Calculated properties

Within DFT (PBE), PdNi₇Ge₄Si₄ in Pm, monoclinic ((001) plane strained biaxially by +0.75%) is found to have a maximum first-shell bond length around silicon of 2.678 Å and a relative change in the (001) interplanar spacing of -0.803 %.

Within rev-vdW-DF2, a nanosheet of Sn₂SeTe (constrained to the Ge₂SeTe lattice) is found to have an average DOS within approximately ±0.2 eV of the Fermi level of 0.248 states/eV per atom.

Within r²SCAN+SOC, W2SSe3 in P3m1 (-0.75% biaxial strain in the (0001) plane) is found to have a calculated E_gap of 0.86 eV.

Within DFT (PBE), a nanosheet of In₂Te₂S is found to have an E_vac − EF of 5.22 eV.

Within HSE06@PBE, a sheet of InSe is found to have a calculated E_gap of 2.04 eV.

portlandite CaH₂O₂ ((0001) plane strained biaxially by +3%) was studied in PBE+D3(BJ), where its relative change in the (0001) interplanar spacing equals -1.645 %.

Within DFT (PBEsol), Au₃CuSn₄ in P2/m, monoclinic (-3% [001] uniaxial strain) is found to have an average DOS within approximately ±0.2 eV of the Fermi level of 0.319 states/eV per atom, an energy relative to the unstrained structure of 3.891 meV/atom and an axial stress under uniaxial loading (tensile positive) of -2.118 GPa.

Within DFT (PBE), a nanosheet of Mo₃S₅Te (biaxially strained in plane by +2%) (remark: doubtful) is found to have an electron affinity χ of 4.03 eV.

Within GW (G₀W₀@PBEsol), SnGeS₂ in P2₁/m, monoclinic is found to have a calculated E_gap of 1.04 eV.

Within WC, FePt₂Ni in P4/mmm, tetragonal is found to have a magnetic moment of 0.99 μB/atom.

Within PBE+D3(BJ), wurtzite ZnO in P63mc (-1.5% biaxial strain in the (0001) plane) is found to have an atomic volume of 11.9 Å3/atom. In the lab, unstrained ZnO (P63mc) shows a volume of 11.90 Å³/atom (298 K, diffraction).

Within optB88-vdW, MgHgI₄ in P4̄m2, tetragonal ((001) plane strained biaxially by +0.75%) is found to have an atomic volume of 40.7 Å3/atom.

AcN in P63mc (+1.5% biaxial strain in the (0001) plane, other dimensions held) was studied in PET-OMat-S (machine-learned potential), where its energy relative to the unstrained structure equals 6.068 meV/atom and its average in-plane stress (tensile positive) equals 2.506 GPa.

WMoSe₄ in P6̄m2, hexagonal ((0001) plane strained biaxially by +1%) was studied in GFN1-xTB (tight binding), where its calculated E_gap equals 0.93 eV. In the lab, Mo0.5W0.5Se2 (monolayer, P63/mmc) shows an optical gap of 1.63 eV (monolayer, 12 K, photoluminescence).

Mn₂SbPb in P6̄m2, hexagonal (+2% biaxial (0001) strain at constant perpendicular cell length) was studied in DFT (PBEsol), where its magnetic moment equals 1.68 μB/atom.

Zn2GaAl3O8 in Cm was studied in MACE-MPA-0+D3(BJ) (machine-learned potential), where its Hill-averaged shear modulus GH equals 73.16 GPa and its VRH Young's modulus equals 194.9 GPa.

Within DFT-LDA, Zn₃Se₂Te in Imm2, orthorhombic is found to have an electron band mass of 0.08 m_0.

Within PBE+D3(BJ), Re₂S₃Se in P3m1, trigonal (pressure: 1.5 GPa) is found to have an average DOS within approximately ±0.2 eV of the Fermi level of 0.753 states/eV per atom.

Within DFT (PBEsol), B20 MnSi in P213 (-1.6% biaxial strain in the (001) plane) is found to have a magnetic moment of 0.42 μB/atom. Experimentally, unstrained MnSi (P213) has a saturation moment per atom of 0.2 μB (magnetization measurement).

Within rVV10, a nanosheet of HfS₂ is found to have an electron affinity χ of 5.20 eV.

GaVO₄ in Cmmm, orthorhombic was studied in DFT (PBEsol), where its ΔEf equals -2.13 eV/atom.

Within hybrid DFT (HSE06), InCu₇O₄ in C2/m, monoclinic is found to have a calculated E_gap of 1.30 eV.

B2 MgTl in Pm3̄m, cubic was studied in AM05 (remark: without LO-TO splitting), where its highest optical phonon frequency at Γ equals 153 cm^-1.

Within EAM (force field), PtCu₃ in C2/m, monoclinic is found to have an atomic volume of 11.8 Å3/atom.